CoNiV2As4 in P-3m1 by r2SCAN meta-GGA => calculated bandgap energy 0.0 eV
orthorhombic BaNb2O6 in Pmma, under biaxial strain of +2.4% in the (001) plane by DFT (PBEsol) => mean atomic volume 14 Å^3/atom; vs expt.: unstrained BaNb2O6 (P21/c): volume 13.86 Å³/atom (diffraction)
hexagonal CsGeBi in P63mc by DFT-LDA (remark: doubtful: it includes the strain energy of another functional's geometry) => formation energy from the elements -0.2 eV/atom
orthorhombic Mg4Pd3Cu in Cmmm by DFT (PBEsol) => mean atomic volume 15 Å^3/atom
monoclinic Ni4CuAgIn6 in P2/m by MGGAC => calculated bandgap energy 0.0 eV
V7Co in I4/mmm by r2SCAN meta-GGA => cell parameter a 4.149 Å, unit cell dimension c 11.80 Å, mass density 6.795 g/cm³, nearest-neighbor distance averaged over all atoms 2.531 Å
Rb2CaMn2Te4 in C2/m by PET-OMat-S (machine-learned potential) => compression modulus 19 GPa
TaNiCo4 in F-43m, on the lattice of TaIrCo4 by DFT (PBEsol) => nearest-neighbor distance averaged over all atoms 2.457 Å, mean Ni-site bond distance (CN = 16) 2.765 Å
cubic Co2AlSi in Fm-3m, ferromagnetic (001) planes stacked antiferromagnetically by rVV10 => electronic DOS in a window of about ±0.4 eV centered on the Fermi energy 0.646 states/eV per atom, maximum local spin moment 0.210 Bohr magnetons, energy difference ΔE relative to the calculation started from ferromagnetic (FM) order 40.00 meV per Co atom
cubic TiTaFeCo in F-43m by r2SCAN meta-GGA => speed of sound (shear waves, polycrystal) 2.884 km/s, θD^el 399.5 K
TiSnTaS6 in P3m1, +1% uniaxial strain along [11-20], other dimensions held by rVV10 => electronic DOS in a window of about ±0.2 eV centered on the Fermi energy 0.351 states/eV per atom, strain energy 0.914 meV atom⁻¹, uniaxial tensile stress (negative in compression) 1.339 GPa
orthorhombic LaCo2P in Cmmm by MACE-MPA-0 (machine-learned potential) => mean atomic volume 16 Å^3/atom
tetragonal ordered MgSn0.5Ge0.5P2 in I-4 by HSE06 hybrid DFT => CBM effective mass 0.39 m₀
hexagonal MgVN2 in P63/mmc by HSE06 hybrid DFT => net magnetic moment μ 0.2 μB/atom
monoclinic ordered Sn2Ge0.5Si0.5C in Pm, at 2 GPa by HSE06 hybrid DFT => electronic DOS in a window of about ±0.2 eV centered on the Fermi energy 0.135 states/eV per atom
tetragonal CsTlLi2Br4 in I-42m by HSEsol => mean atomic volume 32 Å^3/atom
CdAuF5 in P-1, -2.25% biaxial strain in the (001) plane, other dimensions held by DFT (PBEsol) => harmonic mean of the directional hole effective masses 1.850 m₀, strain energy 4.342 meV atom⁻¹, mean in-plane stress σ∥ (positive = tensile) -1.990 GPa
monoclinic C6H14Cl4CoN2 in P21/c by HSE06+D3 => net magnetic moment μ 0.1 μB/atom
monoclinic BaAs2F8 in C2/m by MN15 => calculated minimum direct band gap 7.736 eV
triclinic C9H4Cl3IO in P-1, at 1.5 GPa by MN15 => calculated minimum direct band gap 6.085 eV
CSe2 in Cmce, at 3 GPa by r²SCAN+rVV10 => distance from carbon to the furthest atom in its first coordination sphere 1.692 Å, dilatation ΔV/V -18.22 %
Mn2FeGa in F-43m by r2SCAN meta-GGA (remark: doubtful) => lowest optical phonon frequency at Γ (imaginary shown as negative) 187.5 1/cm
monoclinic ZrTaSnTe6 in Cm by rVV10 => compression modulus 29 GPa
monoclinic Pb4CdSnS6 in P2/m by HSE06 hybrid DFT => mean atomic volume 25 Å^3/atom
C6H4ClNO2 in P1, at 2 GPa by HSE06+D3(BJ) (remark: doubtful) => harmonic mean of the directional hole effective masses 3.133 m₀
hexagonal In2Bi3Sb in P-6m2 by PET-MAD-S 1.6 (machine-learned potential) => mean atomic volume 30 Å^3/atom
cubic Cs2RbCrF6 in Fm-3m by HSE06 hybrid DFT => VRH Poisson's ratio 0.311, longitudinal wave speed cL in a polycrystal 3.514 km/s, speed of sound (shear waves, polycrystal) 1.839 km/s, θD^el 226.5 K
tetragonal KCuBi2O2Se2 in P-4m2 by TASK => calculated minimum direct band gap 1.433 eV
tetragonal CuN3 in I41/amd, at 8 GPa by r²SCAN+rVV10 => mean atomic volume 10 Å^3/atom
orthorhombic Ag3NbSe2Te2 in Fmm2 by PET-OMat-S (machine-learned potential) (remark: without LO-TO splitting) => top zone-centre optical mode 312 1/cm
triclinic C26H8Br2F14N2O4 in P-1, at 0.5 GPa by r²SCAN+D3(BJ) (remark: doubtful) => harmonic mean of the directional hole effective masses 4.766 m₀
rhombohedral LaTaP2 in R-3m by r²SCAN-L => electronic DOS in a window of about ±0.2 eV centered on the Fermi energy 0.390 states/eV per atom, mean Fermi speed 4.255 10⁵ m/s